3R-NbS2 by PBE+D3(BJ) → density 4.705 g/cm³, mean distance to the nearest neighbour 2.464 Å, lattice constant a 3.299 Å, lattice constant c 17.64 Å, mean distance from the Nb site to its 6 nearest neighbours 2.466 Å; vs experimental value: density 4.4 g/cm³ (rhombohedral, 298 K), a = 3.33, c = 17.81 Å (3R)
WBaO3 in Pm-3m by DFT (PBEsol) → density of states within about 0.2 eV of the Fermi level 0.329 states/eV per atom, shear modulus (Hill average) 99.42 GPa, Young's modulus (Hill average) 257.4 GPa, elastic constant C11 400.5 GPa, elastic constant C12 112.6 GPa, elastic constant C44 77.30 GPa
MoTiLi2O6 in Pmm2 by CHGNet 0.3.0 (machine-learned potential) (remark: doubtful: it relaxed to a cell whose proportions differ from the given one's by over 8%) → shear modulus (Hill average) 42.23 GPa, Young's modulus (Hill average) 107.8 GPa, Poisson's ratio (Hill average) 0.276, longitudinal speed of sound in a polycrystal 6.314 km/s, transverse speed of sound in a polycrystal 3.510 km/s, elastic Debye temperature 504.3 K
WVSi4 in C2/m, biaxial ε∥ = +2%, (001) plane by DFT (PBE) → lattice constant a 8.628 Å, lattice constant b 3.259 Å, lattice constant c 6.294 Å, density 7.043 g/cm³, mean distance to the nearest neighbour 2.589 Å, shortest distance from V to its first shell of neighbours 2.579 Å
Mo in Im-3m, at 3 GPa by DFT (PBE) → volume 15.6 Å³/atom; vs experimental value: Mo (Im-3m) at ambient pressure: volume 15.58 Å³/atom (diffraction)
wurtzite SiGe by revPBE → volume 22.4 Å³/atom
Ga2Al2N3As in Cm, +3% biaxial strain in the (010) plane by DFT (r2SCAN) → theoretical band gap 0.00 eV
Hf2Br3Cl3 in Cm, +2% biaxial strain in the (001) plane by PBE+D3(BJ) → lattice constant a 6.157 Å, lattice constant b 11.14 Å, lattice constant c 6.305 Å, density 5.400 g/cm³, mean distance to the nearest neighbour 2.545 Å, shortest distance from Cl to its first shell of neighbours 2.467 Å
AlSc6N7 in C2/m by DFT (PBE) → volume 11.1 Å³/atom
Ge2PBr, two-dimensional crystal, biaxially strained in plane by +1% by DFT (PBEsol) → energy relative to the unstrained cell 1.073 meV/atom, mean in-plane stress, positive in tension 0.875 N/m
CoRuSi4 in R-3m, at a pressure of 1.5 GPa by DFT (r2SCAN) → volume 13.6 Å³/atom
HfN in Fm-3m, lattice parameters set to TiN values by DFT (PBE) → density of states within about 0.2 eV of the Fermi level 0.244 states/eV per atom, mean Fermi velocity 12.88 10⁵ m/s
Al4NiPt2Co in Amm2, biaxial ε∥ = +3%, (001) plane by BLYP → density of states within about 0.2 eV of the Fermi level 0.529 states/eV per atom
Mg2HgSn2S5 in I4/mmm by SCAN (remark: doubtful) → density of states within about 0.2 eV of the Fermi level 0.172 states/eV per atom
CaMg2SrH8 in P-3m1 by PET-OMat-S (machine-learned potential) (remark: without LO-TO splitting) → highest zone-center phonon frequency 1506 cm-1
AlGa5As6 in R3 by DFT (r2SCAN) → mean electron effective mass 0.08 m_e